First-principles data

With PBE+D3(BJ), we obtain for PtS2 (P-3m1, trigonal) (-1% biaxial strain in the (0001) plane) a volume of 17.2 Å³ per atom. When unstrained PtS2 (P-3m1) is measured, the volume is 18.26 Å³/atom (diffraction). Calculations on SnSi4C3Ge2 (R3m) (at 6 GPa) with PET-MAD-S 1.6 (machine-learned potential) yield a volume of 14.7 Å³ per atom. With DFT-PBE, we obtain for ScInAlN3 (P3m1) a hole mass (harmonic mean over directions) of 0.700 m_e. With PET-OMat-S+D3(BJ) (machine-learned potential), we obtain for CuGaW2O8 (P2, monoclinic) a lowest optical phonon at the zone centre (negative if imaginary) of 111.9 cm⁻¹.